- IrPTe (Pmn21): HSE06 computed minimum direct band gap 1.84 eV
- ZnPdF6 (R-3): HSE06 computed minimum direct band gap 3.92 eV
- NiCN2 (Pnnm): r²SCAN+rVV10 computed minimum direct band gap 1.70 eV
- wurtzstannite Cu2HgGeS4: HSE06 computed minimum direct band gap 1.19 eV [measured: band gap = 1.6 eV (high-temperature orthorhombic)]
- orthoferrite SmFeO3: r2SCAN (remark: 4f levels left out) computed minimum direct band gap 1.67 eV [measured: optical gap = 2.06 eV]
- La3ScO6 (R-3): HSE06 computed minimum direct band gap 5.63 eV, crystallographic density Dx 5.64 g/cm3, energy relative to competing phases 32 meV/atom
- orthorhombic ZnGeN2 (Pna21): HSE06 computed minimum direct band gap 3.28 eV, crystallographic density Dx 6.06 g/cm3, energy relative to competing phases -200 meV/atom [measured: band gap = 3.2 eV (powder, diffuse reflectance at room temperature)]
- Na2Fe3O6 (P-1): r2SCAN computed minimum direct band gap 0.84 eV
- K3Ag3P2 (R-3m): HSEsol computed minimum direct band gap 1.75 eV, crystallographic density Dx 4.02 g/cm3, energy relative to competing phases -47 meV/atom
- Th2N2Te (P-3m1): r2SCAN computed minimum direct band gap 1.22 eV
- Lu2CI2 (R-3m): HSE06 computed minimum direct band gap 1.29 eV
- AgMnF4 (P21/c): r²SCAN+U computed minimum direct band gap 1.37 eV
- Ba2SeF2 (P-3m1): HSE06 computed minimum direct band gap 4.13 eV
- Rb4Pb2Zr3O7 (P-1): r2SCAN computed minimum direct band gap 0.71 eV
- Cs8Se3 (Pm-3m): HSE06 computed minimum direct band gap 0.61 eV
- Li3BiF6 (P-1): HSE06 computed minimum direct band gap 6.75 eV
- PbCo2(PO4)2(OH)2 (C2/m): r²SCAN+U computed minimum direct band gap 2.30 eV
- ZnAl3ZrN5 (R3m): HSE06 computed minimum direct band gap 3.65 eV
- MnTa2O6 (P42/mnm): r2SCAN computed minimum direct band gap 1.70 eV
- RbFeScF6 (I-4m2): r2SCAN computed minimum direct band gap 1.13 eV
- Cs2ZnFe(CN)6 (Fm-3m): r²SCAN+rVV10 computed minimum direct band gap 4.80 eV
- cubic Si3N4: HSE06 computed minimum direct band gap 4.80 eV [measured: band gap = 4.8 eV (cubic spinel, powder, soft X-ray absorption and emission spectroscopy)]
- KSbF6 (Ccce): HSE06 computed minimum direct band gap 7.79 eV
- ZnBeGe2N4 (P-42m): r²SCANh computed minimum direct band gap 3.45 eV, crystallographic density Dx 5.64 g/cm3, energy relative to competing phases 68 meV/atom
- CaLu2O2F4 (P-1): HSE06 computed minimum direct band gap 6.23 eV, crystallographic density Dx 7.66 g/cm3, energy relative to competing phases 150 meV/atom
- NaYW2O8 (I-4): HSE06 computed minimum direct band gap 5.46 eV
- BaGe2S5 (Fd-3m): r2SCAN computed minimum direct band gap 2.70 eV
- KFe5CrS7 (Cm): r2SCAN computed minimum direct band gap 0.33 eV
- Ta3TeI7 (P3m1): HSE06 computed minimum direct band gap 1.14 eV
- AlTaO4 (F-43m): HSE06 computed minimum direct band gap 6.44 eV
- KAgO2 (Pmmm): HSE06 computed minimum direct band gap 2.75 eV
- Cs2AgRhCl6 (P-3m1): HSE06 computed minimum direct band gap 2.84 eV